Computed values

CLYC (Cs<sub>2</sub>LiYCl<sub>6</sub>) | GGA-PBEsol | V/N: 28 Å^3/atom; vs observed: volume = 28.82 Å³/atom (diffraction)
monoclinic Fe<sub>2</sub>Ti<sub>2</sub>O<sub>7</sub> (C2/m, monoclinic) | PBE+U | V/N: 13 Å^3/atom
orthorhombic AlB<sub>2</sub>N<sub>3</sub> (Cmc2<sub>1</sub>, orthorhombic), at 12 GPa | GGA-PBE | V/N: 7 Å^3/atom
PbSnO2 (P4mm) | PBE+D3(BJ) | V/N: 19 Å^3/atom
cubic Al<sub>2</sub>PAs (F-43m, cubic) | r²SCAN | V/N: 22 Å^3/atom
rhombohedral CSi<sub>7</sub> (R3, rhombohedral), -0.5% uniaxial strain along [11-20] | MACE-MPA-0 (machine-learned potential) | V/N: 16 Å^3/atom
orthorhombic Sn<sub>4</sub>S<sub>3</sub>Se (Imm2, orthorhombic) | LDA | V/N: 23 Å^3/atom
cubic Rb<sub>3</sub>Bi, +1.5% uniaxial strain along [111] | PBE+D3 | V/N: 47 Å^3/atom
Ba2SrTi3O9 (P4mm) | GGA-PBE | V/N: 13 Å^3/atom
hexagonal Ti<sub>3</sub>C<sub>2</sub>Si (P6<sub>3</sub>/mmc, hexagonal) | PET-OMAD-S (machine-learned potential) | V/N: 12 Å^3/atom; vs observed: volume = 11.89 Å³/atom (diffraction)
hexagonal BN (P-6m2, hexagonal), +2% biaxial strain in the (0001) plane | GFN1-xTB (tight binding) | V/N: 10 Å^3/atom; vs observed: unstrained BN (F-43m): volume = 5.91 Å³/atom (diffraction)
tetragonal GaAlSb<sub>2</sub> (P-4m2, tetragonal) | LDA | V/N: 28 Å^3/atom
pyrite-type RuS<sub>2</sub> | GGA-PBE | V/N: 15 Å^3/atom; vs observed: volume = 14.72 Å³/atom (diffraction)
trigonal Cd<sub>3</sub>S<sub>2</sub>Se (P3m1, trigonal) | MACE-MPA-0 (machine-learned potential) | V/N: 28 Å^3/atom
hexagonal LaFeNi<sub>4</sub> (P-6m2, hexagonal) | GGA-PBEsol | V/N: 14 Å^3/atom
tetragonal Pb<sub>2</sub>ZrTiO<sub>6</sub> (I4/m, tetragonal), -0.8% biaxial strain in the (001) plane | GGA-PBEsol | V/N: 13 Å^3/atom
rhombohedral YInAlGaO<sub>6</sub> (R3, rhombohedral) | PET-OMat-S (machine-learned potential) | V/N: 11 Å^3/atom
orthorhombic Ge<sub>3</sub>HfTi<sub>2</sub>O<sub>9</sub> (Cmmm, orthorhombic), at 2 GPa | PET-MAD-S 1.6 (machine-learned potential) | V/N: 13 Å^3/atom
bulk Janus 3R-MoSSe | rev-vdW-DF2 | V/N: 19 Å^3/atom
cubic NiCu<sub>7</sub> (Fm-3m, cubic), -1% biaxial strain in the (001) plane | EAM (force field) | V/N: 12 Å^3/atom
α-Mg<sub>3</sub>Bi<sub>2</sub> | PET-OMAD-S (machine-learned potential) | V/N: 28 Å^3/atom
orthorhombic Ag<sub>3</sub>Cu<sub>3</sub>Sb<sub>2</sub> (Pmm2, orthorhombic) | LDA | V/N: 16 Å^3/atom
tetragonal Sr<sub>2</sub>TiSnO<sub>6</sub> (P4/mmm, tetragonal) | MACE-MPA-0 (machine-learned potential) | V/N: 13 Å^3/atom
rhombohedral In<sub>5</sub>P<sub>4</sub>As (R3m, rhombohedral) | SevenNet-l3i5+D3(BJ) (machine-learned potential) | V/N: 26 Å^3/atom